beta-copper(II) pyrovanadate(11-1) surface (C2/c) | DFT (r2SCAN) | E_surf: 0.58 J/m2
TaScN₂ (P6₃/mmc), temperature: 1600 | PET-MAD, by classical dynamics | mean linear thermal expansion coefficient from 300 to 1600 K by molecular dynamics with a universal interatomic potential: 8.2 ×10⁻⁶ K⁻¹
Zr₃Sc₂N₄ (Immm) | DFT (r2SCAN) | bulk modulus K: 203 GPa
AlMg₂AgSe₄(001) surface (I-42m) | DFT (r2SCAN) | E_surf: 0.65 J/m2
TiHf₅Sr₂₄O₃₆ (P-3) | hybrid DFT (HSE06) | calculated VBM–CBM gap: 4.86 eV
MnLu₄S₇ (Cm) | DFT (r2SCAN) | bulk modulus K: 82 GPa
Rh₄Ni₅(211) surface (I4/mmm) | DFT (r2SCAN) | E_surf: 2.33 J/m2
SbTe2F6 (P-1) | r2SCAN+rVV10 | shear modulus of elasticity: 7 GPa | Young's modulus (Y): 18 GPa
kesterite-type ZnCu₂SiTe₄(101) surface | r2SCAN+rVV10 | E_surf: 0.53 J/m2
Cu₆La₂Sr (P6/mmm) | DFT (r2SCAN) | shear modulus of elasticity: 17 GPa | Young's modulus (Y): 46 GPa
thallium trifluoride (Immm) | DFT (r2SCAN) | average volume per atom: 14.5 Å^3/atom [expt.: TlF3 (Pnma): volume = 12.25 Å³/atom (diffraction)]
BaAgIn3 (I4mm) | DFT (r2SCAN) | bulk modulus K: 46 GPa
Zn₂Pd₂Ba (Fddd) | DFT (r2SCAN) | bulk modulus K: 49 GPa
rock-salt magnesia | a fit to the RPA's screening (on r2SCAN's bands) | screening wavenumber: 1.45 Å⁻¹
HgCs₂GeTe₄ (I-42m) | G₀W₀@r2SCAN | calculated fundamental band gap from G₀W₀: 1.47 eV
HgLa₃O₂ (P-3m1) | DFT (r2SCAN) | total magnetic moment per atom: 0.20 μ_B/atom